Calculated properties

According to DFT (r2SCAN), a neutral germanium monovacancy in wurtzite Si0.5Ge0.5 (36-atom cell) has a mean outward relaxation of the nearest neighbours around the defect of -0.190 angstrom and a largest host-atom relaxation distance of 0.264 angstrom. According to LAK, AlIn2Sb3 (100) (#119) (9.1 Å film) has an electron affinity (EA) of 3.8 eV. At the PBE+D3(BJ) level, chlorine on the selenium site (site 2 of 4) in ordered PtS0.4Se1.6 (#164) (1 in 32) shows a ΔE_sub of 0.4 eV. According to DFT (LDA), a neutral nitrogen monovacancy (next to 3 Ge) in ordered Ge1.5Si1.5N4 (#146) (28-atom cell, from the pure elements) (remark: doubtful: it includes the strain energy of another functional's geometry) has a formation energy of 3.5 eV. At the DFT (r2SCAN) level, mercury on the gallium site in ordered CuIn0.5Ga0.5O2 (#51) (1 in 4) shows a total magnetization of the cell of 1 μB and a largest on-site spin moment of 0.115 μB. According to DFT (PBE), La2OS2 (010) (#62) (4.1 Å film) has a nearest-neighbor distance averaged over all atoms of 2.488 angstrom, a height difference between the highest and lowest nuclei in the film of 3.343 angstrom and a minimum atomic pair distance r_min of 2.272 angstrom. At the MACE-MPA-0 (machine-learned potential) level, C2TiW (10-10) (#166) (5.2 Å film) shows a surface formation energy of 3.3 J/m^2. According to PET-OMAD-S+D3(BJ) (machine-learned potential), NaNbSe2 (11-20) (#194) (5.3 Å film) has a surface formation energy of 1.4 J/m^2. According to SevenNet-0 (machine-learned potential), LiNbO6Sc2 (#6) has a polycrystalline shear modulus in the Voigt-Reuss-Hill approximation of 26.59 GPa, an isotropic Young's modulus in the Voigt–Reuss–Hill (VRH) scheme of 71.16 GPa, a highest phonon frequency at q = 0 for the cell used in the calculation of 872.4 cm^-1, an isotropic Poisson ratio (VRH) of 0.338, a vL (polycrystal) of 5.699 km s⁻¹ and a vt (polycrystal) of 2.817 km s⁻¹. According to PBE+D3(BJ), a thin film exposing the (100) face of Cl4H2Mg3 (about 7 Å thick (on the ordered crystal's own axes), with Br for the outermost Cl) has an ionization energy of 7.3 eV. According to DFT (PBEsol), a (010) film of V2O5 (about 12 Å thick) has an electron affinity (EA) of 5.4 eV. At the DFT (PBE) level, CN2Nb3 (010) (#71) (8.9 Å film) shows a work function Φ of 3.3 eV. At the DFT (PBE) level, ordered Hg0.5Zn0.5O (110) (#65) (6.1 Å film) shows a nearest-neighbor distance averaged over all atoms of 2.004 angstrom, a height difference between the highest and lowest nuclei in the film of 3.660 angstrom and a minimum atomic pair distance r_min of 1.963 angstrom. According to r²SCAN+D3(BJ), a 2D slab of monoclinic germanium monophosphide (1 layer) has a nearest-neighbor distance averaged over all atoms of 2.334 angstrom, a geometric thickness (center to center of the outermost atoms) of 4.895 angstrom, a lattice constant a of 3.610 angstrom and a b-axis lattice constant of 21.11 angstrom. According to optB88-vdW, Al2InP3 (100) (#119) (4.0 Å film) (remark: doubtful: it includes the strain energy of another functional's geometry) has a surface formation energy of 0.8 J/m^2. At the DFT (PBE) level, a 2D slab of tungsten telluride (#160) (4 layers) (remark: doubtful) shows an electron affinity (EA) of 3.8 eV. According to r²SCANh, a neutral phosphorus monovacancy in ordered InP0.5As0.5 (#160) (28-atom cell) has a theoretical maximum gap around the Fermi energy of 0.775 eV, a theoretical gap between the highest occupied and lowest unoccupied levels of 0.108 eV and a largest on-site spin moment of 0.076 μB. At the DFT (LDA) level, AlAsGaN (#156) shows an electronic DOS in a window of about ±0.2 eV centered on the Fermi energy of 0.103 states/eV per atom. At the DFT (r2SCAN) level, Ti substituting for Sc (site 1 of 2) in Sc3AlN4 (R-3m) (1 in 12) shows a lattice constant a of 3.094 angstrom, a cell length c of 30.26 angstrom, a mean dopant–neighbour distance over the 6 closest atoms of 2.144 angstrom and a change in cell volume per atom of -1.357 %. At the EAM (force field) level, L11 AgPt (11-20) (8.3 Å film) shows a surface formation energy of 1.8 J/m^2. According to DFT (PBE), a neutral sulfur monovacancy (next to 3 W) in a sheet of MoS6W2 (27-atom cell, from the pure elements) (remark: doubtful: it includes the strain energy of another functional's geometry) has a formation energy of 2.6 eV. At the PET-OMat-S (machine-learned potential) level, Nb4ZnAg2Al6Si3 (Pmm2) shows a bulk modulus B0 of 128 GPa. According to DFT (PBEsol), NaCl-type lithium iodide has an atomic volume of 26 Å³/atom. Experiment gives it a volume of 27.00 Å³/atom (diffraction). At the DFT (LDA) level, tin on the antimony site in ordered Ga0.5Al0.5As0.5Sb0.5 (#25) (under -3% of biaxial strain in the (001) plane ({001} on the underlying tetragonal axes), 1 in 8) (remark: doubtful: it includes the strain energy of another functional's geometry) shows a ΔE_sub of 1.0 eV.